1. CaMnCoP2 [No. 119]: MS-B86bl electronic density of states near the Fermi level (within about 0.2 eV) 0.409 states/eV per atom
2. LaIrPt [Imma], on the lattice of LaIrNi: DFT-PBEsol λe-ph 0.424, 300 K electron mean free path 4.420 nm
3. SrCaZrPbO6 [R3]: DFT-r2SCAN (remark: doubtful) directionally averaged hole effective mass (harmonic mean) 1.974 m₀, alloy formation enthalpy from the R3 parent compounds Ca2ZrPbO6 and Sr2ZrPbO6 10.80 meV atom⁻¹
4. NaYIn2Br6 [No. 146], shear strain of +3.6% between the [0001] and [11-20] directions: DFT-r2SCAN (remark: without LO-TO splitting) top zone-centre optical mode 193 cm⁻¹
5. L12 Au3Cu, shear strain of +1.2% between the [110] and [001] directions: DFT-PBEsol calculated Eg 0.00 eV; vs experiment: unstrained Au3Cu (ordered L1_2, Pm-3m): band gap = 0 eV (metallic, no gap)
6. CO2 (carbon dioxide) [No. 167], at 3 GPa: HSE06+D3(BJ) mean atomic volume 12.2 Å^3/atom; vs experiment: CO2 (Pa-3) at ambient pressure: volume = 14.82 Å³/atom (150 K, diffraction)
7. MgZnSSe [No. 115], +3% (001) biaxial strain: r²SCAN0 calculated Eg 4.05 eV
8. LaAuGa [Imm2]: DFT-PBEsol λe-ph 0.315, 300 K electron mean free path 7.001 nm
9. Ca4La4IrRu [No. 139], +1% (001) biaxial strain, out-of-plane dimension fixed: DFT-r2SCAN lowest zone-center optical phonon frequency (negative if imaginary) -48.58 cm⁻¹
10. V4SnB2Se [No. 187], with the lattice vectors of V4SnC2Se: DFT-r2SCAN ab-plane electron-phonon resistivity at room temperature 24.39 uOhm cm, phonon contribution to the c-axis resistivity at room temperature 45.92 uOhm cm, λe-ph 0.297, 300 K electron mean free path 5.960 nm
11. Hg2Al [No. 186]: DFT (LDA) formation energy from the elements 0.03 eV/atom
12. SrSnAs [No. 11]: DFT-HSE06 mean atomic volume 29.3 Å^3/atom